Calculated properties

Within HSE06, silver aluminum telluride (AgAlTe2) (I-42d, tetragonal) is found to have a computed band gap E_g of 1.99 eV. In experiments on AgAlTe2 (I-42d), the band gap is 2.27 eV (chalcopyrite, direct).
mercuric sulfate (HgSO4) (F-43m, cubic) was studied in HSE06, where its computed smallest direct gap equals 3.897 eV.
Within PET-MAD-S 1.6 (machine-learned potential), PdNiGeSi (Pmn2_1, orthorhombic) is found to have an average volume per atom of 14.1 Å³/atom.
Within PBE, Pb3SeTe2 (P-3m1) (at 2 GPa) is found to have a (V − V_0)/V_0 of -4.313 %.
silicon carbide (SiC) (Imm2, orthorhombic) was studied in GFN1-xTB (tight binding), where its Hill shear modulus equals 102.2 GPa, its E_VRH equals 259.4 GPa, its ν_VRH equals 0.269, its longitudinal wave speed c_L in a polycrystal equals 10.85 km/s, its transverse elastic wave velocity in the polycrystal equals 6.104 km/s and its Debye temperature (elastic) equals 880.0 K. Experimentally, SiC (3C, F-43m) has a Debye temperature of 1200 K. Experimentally, SiC (hexagonal, P63mc) has a Young's modulus of 400 GPa (single crystal, whisker). Experimentally, SiC (phase not stated) has a Poisson's ratio of 0.14 (ceramic), a longitudinal speed of sound of 12021 m/s (ceramic, direct sintered, density 3.147 g/cm3, ultrasonic) and a transverse speed of sound of 7640 m/s (ceramic, density 3.1 g/cm3, acoustic microscopy pulse echo). Experimentally, SiC (α, P63mc) has a shear modulus of 179 GPa.
intermetallic Co2PdNi (R-3m, rhombohedral) was studied in PBEsol, where its unit-cell parameter a equals 2.554 angstrom, its unit-cell edge length c equals 49.35 angstrom, its ρ equals 10.11 g/cm^3, its mean nearest-neighbour distance equals 2.464 angstrom, its minimum first-shell coordination distance d_min of Pd equals 2.554 angstrom and its distance from Pd to its farthest first-shell neighbor equals 2.819 angstrom.
Within PBEsol, NiTi2S2Se2 (C2/m, monoclinic) is found to have a Ni-site bond length averaged over the 6 nearest neighbours of 2.384 angstrom.
Within PET-MAD-S 1.6 (machine-learned potential), Rb3Ca2Cl7 (I4/mmm) (-1% biaxial strain in the (110) plane) is found to have an average volume per atom of 32.0 Å³/atom.
Within PBEsol, Ge5Si3 (R3m) (+0.75% uniaxial strain along [0001]) is found to have a computed band gap E_g of 0.41 eV.
Within PET-OMAD-S (machine-learned potential), sodium oxide (Na2O) (Pn-3m, cubic) (remark: without LO-TO splitting) is found to have a highest Γ-point phonon frequency of 438 cm^-1.
the cobalt gold silicide CoAu6Si (P4/mmm, tetragonal) was studied in PBEsol, where its electronic density of states near the Fermi level (within about 0.4 eV) equals 0.775 states/eV per atom and its largest local magnetic moment (spin contribution) equals 1.647 μB.
intermetallic NbWMo2 (Cmm2, orthorhombic) (+1.5% uniaxial strain along [100]) was studied in PET-OMat-S (machine-learned potential), where its elastic strain energy equals 3.582 meV per atom and its axial stress under uniaxial loading (tensile positive) equals 4.622 GPa.
the titanium vanadium tungsten nitride TiVWN3 (P3m1, trigonal) was studied in PBE, where its E_form equals -0.88 eV atom⁻¹.
Within PBE, the tantalum niobium phosphide TaNbP2 (Pmm2, orthorhombic) is found to have an average volume per atom of 16.0 Å³/atom.
Within PET-OMat-S (machine-learned potential), intermetallic Ta2NbAl9 (Fmmm, orthorhombic) is found to have a Hill shear modulus of 90.80 GPa, an E_VRH of 220.3 GPa, a ν_VRH of 0.213, a longitudinal wave speed c_L in a polycrystal of 6.426 km/s, a transverse elastic wave velocity in the polycrystal of 3.880 km/s and a Debye temperature (elastic) of 506.8 K.
Within HSE06, WSe2 (P63/mmc) (on the lattice of WS2) is found to have a computed band gap E_g of 1.13 eV. Experimentally, unstrained WSe2 (layer-type, P63/mmc) has a band gap of 1.2 eV.
Within PBE, GeSc2SeTe3 (Imm2, orthorhombic) (+4.5% biaxial strain in the (100) plane) is found to have a computed band gap E_g of 0.37 eV.
intermetallic BaPb3 (Pm-3m, cubic) was studied in AM05, where its computed band gap E_g equals 0.00 eV. Experimentally, BaPb3 (R-3m) has a band gap of 0 eV (a metal, no gap).
Within mBJ, the indium yttrium aluminum nitride In2YAlN4 (I-42m, tetragonal) is found to have a computed smallest direct gap of 2.418 eV.
In4AlN5 (R3m) was studied in MACE-MPA-0 (machine-learned potential), where its lowest zone-center optical phonon frequency (negative if imaginary) equals 53.79 cm^-1.
CdHg2Zn2S5 (Imm2) (+0.75% biaxial strain in the (010) plane) was studied in PBE, where its effective mass of electrons equals 0.08 m0.
the vanadium tin selenide VSnSe4 (P-3m1, trigonal) (-0.75% uniaxial strain along [11-20]) was studied in PBE+D3(BJ), where its unit-cell parameter a equals 3.648 angstrom, its unit-cell edge length c equals 11.68 angstrom, its ρ equals 6.019 g/cm^3, its mean nearest-neighbour distance equals 2.608 angstrom, its minimum first-shell coordination distance d_min of Sn equals 2.677 angstrom and its distance from Sn to its farthest first-shell neighbor equals 2.682 angstrom.
Within PBE+D3, Cd4Hg2SSe5 (P3m1, trigonal) is found to have a lowest zone-center optical phonon frequency (negative if imaginary) of 12.63 cm^-1.
Within r2SCAN+D3(BJ), the gold indium oxide AuInO2 (P4/mmm, tetragonal) is found to have a ρ of 9.739 g/cm^3, a mean nearest-neighbour distance of 2.214 angstrom, a unit-cell parameter a of 4.112 angstrom, a unit-cell edge length c of 3.466 angstrom and an In-site bond length averaged over the 4 nearest neighbours of 2.056 angstrom.